DFT results

According to rev-vdW-DF2, FeTeCl7 (P1) (at 2 GPa) has an atomic volume of 24.8 Å³/atom. Measurements on FeTeCl7 (P1) at ambient pressure find a volume of 29.35 Å³/atom (diffraction). According to HSE, Ga₄NPAs₂ (P4̄m2, #115) has an atomic volume of 18.9 Å³/atom. At the SevenNet-l3i5 (machine-learned potential) level, AgZn₅Ga₄ (R3̄m, #166) shows an atomic volume of 17.0 Å³/atom. At the r²SCAN level, MgTiCdGa (Pmmm, #47) ((010) biaxial strain, ε = -0.5%) shows an atomic volume of 17.6 Å³/atom.